r²SCAN gives Ge4SSe3 (Pm, monoclinic) a calculated E_g (direct) of 1.373 eV. PBE+D3 predicts that Al3NP2 (C222, orthorhombic) (under uniaxial strain of +2% in the [100] direction, other dimensions fixed) (remark: doubtful: the gap is so narrow that the bands may be crossed or inverted) has a calculated E_g (direct) of 0.413 eV. HSE gives AsH3Mg3 (Pm-3m, cubic) a calculated E_g (direct) of 3.131 eV. GGA-PBEsol predicts that HfO8TiZr2 (Cmm2, orthorhombic) (biaxial ε_∥ = -1.5%, (001) plane) has a calculated E_g (direct) of 2.681 eV. GGA-PBEsol gives C2GeSi (P3m1, trigonal) ((11-20) in-plane biaxial strain of +3.6%, no out-of-plane cell relaxation) a calculated E_g (direct) of 3.058 eV. GLLB-SC gives Ge4SSe2Te (Pm, monoclinic) (-1% axial strain in the [100] direction) a calculated E_g (direct) of 1.152 eV. GGA-PBEsol gives AgBi2S3Br (P21/m) (-2.4% uniaxial strain along [100]) a calculated E_g (direct) of 1.218 eV. HSE03 predicts that O6Sn2TiZr (Pmm2, orthorhombic) has a calculated E_g (direct) of 2.637 eV. HSE predicts that AlN2Sc (R3m, rhombohedral) has a calculated E_g (direct) of 4.441 eV. HSE03 gives GaN2Sc (P4/mmm, tetragonal) a calculated E_g (direct) of 1.312 eV. PBEsol+D3(BJ) gives F8Li6Mg (Fm-3m, cubic) a calculated E_g (direct) of 8.406 eV. Measurements on MgZnO2 (alloy, P63mc) find a band gap of 4.5 eV (film). GGA-PBEsol gives MgZnO2 (Pc) a calculated E_g (direct) of 1.878 eV.